* La1.25Gd0.75O3 (space group P-3m1), random alloy: DFT-r2SCAN V/N 16 Å3/atom
* SrV0.25Nb0.75O3 (space group Pm-3m), random alloy: r2SCAN+U V/N 13 Å3/atom
* BiLu2O2 (space group I4/mmm): DFT-r2SCAN V/N 19 Å3/atom
* Ge(Se0.25S0.75)2 (space group I-42d), chemically disordered alloy: r2SCAN+rVV10 V/N 24 Å3/atom
* LaIn0.75Sc0.25O3 (space group Pnma), chemically disordered alloy: DFT-r2SCAN V/N 14 Å3/atom
* InAlAs2 (space group R3m): r2SCAN+rVV10 V/N 25 Å3/atom
* W3V (space group Fm-3m): DFT-r2SCAN V/N 15 Å3/atom
* BaMn3P3O12 (space group Imma): DFT-r2SCAN V/N 13 Å3/atom; vs measured: volume = 12.76 Å³/atom (296 K, diffraction)
* Sc0.75Ta0.25CoGe (space group Pnma), random alloy: DFT-r2SCAN V/N 15 Å3/atom
* monoclinic InVO4 (space group C2/m): DFT-r2SCAN V/N 14 Å3/atom; vs measured: InVO4 (Cmcm): volume = 13.53 Å³/atom (diffraction)
* Zr0.233Y0.767N (space group Fm-3m), chemically disordered alloy: DFT-r2SCAN V/N 14 Å3/atom
* SrP2 (space group P2_1/c): DFT-r2SCAN V/N 25 Å3/atom
* Y2.5Er2.5Si3 (space group P6_3/mcm), chemically disordered alloy: DFT-r2SCAN V/N 24 Å3/atom
* AlGa7P8 (space group F-43m): DFT-r2SCAN V/N 20 Å3/atom
* FeBi4S7 (space group C2/m): DFT-r2SCAN V/N 24 Å3/atom; vs measured: volume = 24.51 Å³/atom (293 K, diffraction)
* AgAsS (space group Pnma): DFT-r2SCAN V/N 23 Å3/atom
* C49-TiSi2: DFT-r2SCAN V/N 14 Å3/atom; vs measured: TiSi2 (Fddd): volume = 14.14 Å³/atom (diffraction)
* BiGa8As7 (space group F-43m): DFT-r2SCAN V/N 24 Å3/atom
* Ta3SIBr6 (space group P3m1): r2SCAN+rVV10 V/N 26 Å3/atom
* InTlP2S6 (space group P-1): r2SCAN+rVV10 V/N 24 Å3/atom
* Cu(ClO4)2·8H2O (space group P2_1/c): r2SCAN+rVV10 V/N 9 Å3/atom; vs measured: volume = 9.87 Å³/atom (273 K, diffraction)
* Ba2Mg0.25Zn0.75TeO6 (space group Fm-3m), random alloy: DFT-r2SCAN V/N 14 Å3/atom
* Ag3CsSe2 (space group C2/m): r2SCAN+rVV10 V/N 26 Å3/atom; vs measured: volume = 26.02 Å³/atom (diffraction)
* Mg2Ge0.486Si0.514 (space group Fm-3m), chemically disordered alloy: DFT-r2SCAN V/N 21 Å3/atom
* Ru2MgO6 (space group P4_2/mnm): DFT-r2SCAN V/N 11 Å3/atom
* Sc0.233Y0.767Ge (space group Cmcm), chemically disordered alloy: DFT-r2SCAN V/N 22 Å3/atom
* triclinic WCuO4: DFT-r2SCAN V/N 11 Å3/atom; vs measured: volume = 11.02 Å³/atom (diffraction)
* Mo2SeS3 (space group P3m1): r2SCAN+rVV10 V/N 19 Å3/atom
* Hf0.5Ti0.5S3 (space group P2_1/m), chemically disordered alloy: r2SCAN+rVV10 V/N 20 Å3/atom
* Zr2HfN (space group Cmc2_1): DFT-r2SCAN V/N 18 Å3/atom
* Sr0.75Ba0.25WO4 (space group I4_1/a), chemically disordered alloy: DFT-r2SCAN V/N 15 Å3/atom
* Tc2MnBe16 (space group R3m): DFT-r2SCAN V/N 9 Å3/atom